Task: estimate the PBEsol, with the gap widened to HSE06's result for AlSbO3 (R3m).
Answer: electronic dielectric constant with a scissor shift to the HSE06 band gap 4.4 and static dielectric constant with the band gap corrected to the HSE06 value 15.1

In experiments on CH4ON2 (P-421m), the optical gap is 6.18 eV (optical data).
Task: estimate the HSE06 result for tetragonal urea (CH4ON2).
Answer: theoretical band gap Eg 6.65 eV

Q: What does r2SCAN, with a whole hole give for Sc2CoIn (#123) (element: Co, hole: whole) (remark: may be 1 to 2 eV off in a magnet with no gap)?
A: The Co K-edge energy at the first inflection point (full core hole) is 7716.7 eV, the position of the first Co K-edge XANES peak (full core hole) is 7718.2 eV and the position of the most intense feature in the cobalt K-edge spectrum calculated with a full 1s hole is 7728.5 eV.

Q: What does Boltzmann equation in PET-MAD, on a structure that the potential relaxed and DFT didn't, with Sn's mass set to 47.9 give for Ca2Sn3O8 (#12) (temperature: 300, grain: 20, mass of: Sn, mass: 47.9)?
A: The mean phonon thermal conductivity at 300 K from ML-potential Boltzmann transport with mass substitution on one element is 11.05 W m⁻¹ K⁻¹, the maximum directional κ_lat at T = 300 K from the phonon BTE with an ML potential and an artificial mass for one element is 12.85 W m⁻¹ K⁻¹, the phonon thermal conductivity κph in the lowest-κ direction at 300 K, from the Boltzmann equation with an ML potential and a modified mass for one element is 7.44 W m⁻¹ K⁻¹, the lattice thermal conductivity anisotropy ratio κ_max/κ_min at 300 K (BTE, machine-learned potential, one element's mass changed) is 1.73, the isotopically pure κ_lat at 300 K (orientational average, phonon BTE, machine-learned force field, mass substitution on one element) is 11.17 W m⁻¹ K⁻¹ and the average phonon linewidth-to-frequency ratio at 300 K from the Boltzmann transport equation using a machine-learned potential with the mass of one element altered is 1.20 %.